Simulation summary

DFT-r2SCAN predicts that orthorhombic Mo1 Ni3 Ti4 [Pmmm] has a formation enthalpy of -0.30 eV/atom.
DFT-HSE06 gives hexagonal O2 S1 Y2 [P6₃/mmc] a calculated VBM–CBM gap of 3.98 eV. As measured, O2 S1 Y2 (P-3m1) has a band gap of 4.7 eV.
DFT-r2SCAN gives tetragonal In6 La1 Pt4 [I-42m] a shear elastic modulus of 53.8 GPa, a Young's modulus (Y) of 138 GPa, a Poisson's ratio of 0.28, a volumetric mass density of 10.8 g/cm^3, a bulk modulus of elasticity of 107 GPa and a universal elastic anisotropy index of 0.23.
DFT-r2SCAN gives trigonal Cu2 F9 Rb3 Tl1 [P-3m1] a Cu–F nearest-neighbor distance of 2.00 Å, a Tl–F nearest-neighbor distance of 2.34 Å and a Rb–F nearest-neighbor distance of 2.96 Å.
r2SCAN+rVV10 gives TlAg2RuCl8 [P2/m] a ΔE to next VB (same spin) of 0.25 eV.
DFT-r2SCAN predicts that rhombohedral N1 Ti2 Zn1 [R-3m] has a calculated VBM–CBM gap of 0.00 eV.
r2SCAN+rVV10 gives cubic Ag1 Bi1 Mg1 [F-43m] a DOS at EF with SOC of 0.16 per eV per atom.
DFT-r2SCAN predicts that tetragonal Nb1 Rh1 [P4/mmm] has a cell volume per atom of 15.6 Å^3/atom. Experiment gives it a volume of 15.38 Å³/atom (diffraction).
DFT-HSE06 gives tetragonal Mg2 Na2 P1 Sb1 [P4mm] a calculated Eg^dir of 1.47 eV, a calculated band gap with SOC of 1.31 eV and a calculated smallest direct gap including spin–orbit coupling (SOC) of 1.31 eV.
DFT-r2SCAN gives monoclinic Al2 Ti3 Zn4 [C2/m] a 11 component of the elastic stiffness tensor in Voigt notation of 241 GPa, a 12 component of the elastic stiffness tensor in Voigt notation of 67.4 GPa, a 13 component of the elastic stiffness tensor in Voigt notation of 47.6 GPa, a 22 component of the elastic stiffness tensor in Voigt notation of 243 GPa, a 23 component of the elastic stiffness tensor in Voigt notation of 64.6 GPa and a 33 component of the elastic stiffness tensor in Voigt notation of 234 GPa.
DFT-r2SCAN predicts that monoclinic As1 Na1 O6 Ti2 [C2/c] has a CBM effective mass of 4.90 m_e.
DFT-r2SCAN gives orthorhombic Ba1 Cs1 F6 In1 [Imma] a mh* along b of 1.6 m_e.